DFT results

Within PBE, trigonal AgLiClBr (space group P3m1) is found to have a calculated band gap of 2.41 eV.
hexagonal Ti4AlC2Sn (space group P-6m2) (shear strain of +4.5% between the [11-20] and [0001] directions) was studied in PBE, where its electronic DOS in a window of about ±0.2 eV centered on the Fermi energy equals 0.368 states/eV per atom, its strain energy per atom equals 9.427 meV atom⁻¹ and its shearing stress equals 4.530 GPa.
Within PBE, cubic Cs2SiF6 (space group Fm-3m) (at 5 GPa) is found to have a conduction-band effective mass of 0.59 m0.
tetragonal CuAlO2 (space group I4mm) (at 8 GPa) was studied in r²SCAN+D3(BJ), where its electronic DOS in a window of about ±0.2 eV centered on the Fermi energy equals 0.280 states/eV per atom and its average Fermi velocity equals 3.074 10⁵ m/s.
rhombohedral ordered PbS0.4Se0.4Te0.2 (space group R-3m) was studied in PET-OMat-S (machine-learned potential), where its K0 equals 46 GPa.
orthorhombic Ag2Nb3S6Te (space group Amm2) (under biaxial strain of +1.5% in the (001) plane) was studied in PBEsol, where its electronic DOS in a window of about ±0.4 eV centered on the Fermi energy equals 0.382 states/eV per atom, its strain energy per atom equals 5.161 meV atom⁻¹ and its direction-averaged in-plane stress σip (positive for tension) equals 3.043 GPa.
tetragonal La2CuS4 (space group I4/mmm) was studied in PBEsol, where its D_calc equals 5.314 g/cm³, its average nearest-neighbor distance ⟨dNN⟩ equals 2.529 Å, its cell parameter a equals 4.391 Å, its c lattice constant equals 15.22 Å and its La-site bond length averaged over the 9 nearest neighbours equals 3.062 Å.
RuNi2Cu (space group Cmmm) was studied in PBEsol, where its calculated band gap equals 0.00 eV.
Within LDA+U, InCrF4 (space group P-43m) is found to have an electronic DOS in a window of about ±0.2 eV centered on the Fermi energy of 0.953 states/eV per atom, a spin polarization around the Fermi energy of 100 % and a maximum site-projected spin moment of 2.979 μ_B.
Within PBEsol, orthorhombic ZnBi (space group Pbca) (under biaxial strain of +4.5% in the (001) plane) is found to have an electronic DOS in a window of about ±0.4 eV centered on the Fermi energy of 0.199 states/eV per atom and a direction-averaged in-plane stress σip (positive for tension) of 2.804 GPa.
orthorhombic MnNbS4 (space group Amm2) (under biaxial strain of +1.6% in the (100) plane) was studied in rev-vdW-DF2, where its net magnetization equals 0.00 μB per atom.
Within EAM (force field), hexagonal TiCu (space group P-6m2) (remark: doubtful: it relaxed to a cell whose proportions differ from the given one's by over 8%) is found to have a softest optical mode frequency at q = 0 (negative if unstable) of 116.9 cm-1.
Within LDA, cubic ThFe2 (space group Fd-3m) (ferromagnetic) is found to have a V/N of 15.1 Å3/atom. Measurements on ThFe2 (I4/mmm) find a volume of 26.69 Å³/atom (diffraction).
Within PBEsol, cubic CoNi3Si8 (space group Pm-3m) (under biaxial strain of +0.75% in the (001) plane) (remark: doubtful) is found to have an electronic DOS in a window of about ±0.4 eV centered on the Fermi energy of 0.175 states/eV per atom.
Ca2TiZrO6 (space group P4/mmm) was studied in PBEsol, where its calculated band gap equals 2.38 eV.
trigonal ZrTaTe4 (space group P-3m1) (uniaxially strained by +1.5% along [11-20]) was studied in LDA, where its V/N equals 26.1 Å3/atom.
cubic CsRbO (space group F-43m) (under biaxial strain of -0.5% in the (001) plane) was studied in PBE (remark: doubtful), where its directionally averaged hole effective mass (harmonic mean) equals 2.387 m0.
monoclinic InGaO3 (space group C2/m) (+1.5% biaxial strain in the (010) plane) was studied in HSE06@PBE, where its calculated band gap equals 3.22 eV. Measurements on unstrained InGaO3 (β-Ga2O3 type, C2/m) find a band gap of 3.3 eV (approximate).
monoclinic Pd3Ni5 (space group P2/m) was studied in MACE-MPA-0 (machine-learned potential), where its softest optical mode frequency at q = 0 (negative if unstable) equals 46.00 cm-1.
Within vdW-DF2, monoclinic Pt3IrSi4 (space group Cm) (uniaxially strained by -1% along [001]) is found to have an electronic DOS in a window of about ±0.4 eV centered on the Fermi energy of 0.229 states/eV per atom.
Within MACE-MPA-0 (machine-learned potential), orthorhombic TiNbN2 (space group Imma) is found to have a transverse elastic wave velocity in the polycrystal of 4.193 km s⁻¹ and an elastic Debye temperature θD of 643.5 K.
orthorhombic ordered Ca0.5Sr0.5TiO3 (space group Pmm2) ([100] axis strained by +2.25%, remaining dimensions unchanged) was studied in r2SCAN, where its calculated band gap equals 2.39 eV.
Zr2HF (space group P-4m2) was studied in PBE, where its electronic DOS in a window of about ±0.2 eV centered on the Fermi energy equals 0.497 states/eV per atom and its average Fermi velocity equals 3.308 10⁵ m/s.
tetragonal Co2Ni3Cu3 (space group P4mm) (under biaxial strain of +2% in the (110) plane) was studied in SCAN, where its net magnetization equals 0.71 μB per atom.
tetragonal ordered Sn0.25Ge0.75 (space group P-4m2) was studied in PBEsol, where its V/N equals 25.7 Å3/atom.
orthorhombic TaW3N4 (space group Pmm2) was studied in rSCAN, where its calculated band gap equals 0.00 eV.
Within PBEsol, cubic WSe3 (space group Pm-3m) is found to have an electronic DOS in a window of about ±0.2 eV centered on the Fermi energy of 0.731 states/eV per atom.
Within HSE06@PBE, In6AlGaSe8 (space group Amm2) is found to have a calculated band gap of 0.85 eV.
orthorhombic AsTaO4 (space group Pnna) was studied in r2SCAN, where its E_f equals -2.28 eV per atom.
rhombohedral NbBGe2 (space group R3m) was studied in SevenNet-0 (machine-learned potential), where its V/N equals 15.1 Å3/atom.
Within PBEsol, tetragonal TiMoN (space group I4_1md) (uniaxially strained by +2.4% along [100]) is found to have an electronic DOS in a window of about ±0.2 eV centered on the Fermi energy of 0.786 states/eV per atom, a strain energy per atom of 7.404 meV atom⁻¹ and a uniaxial normal stress (compression negative) of 8.457 GPa.
Within PBE0@PBE, Na3Ag2Cl5 (space group C2/m) is found to have a calculated band gap of 4.79 eV.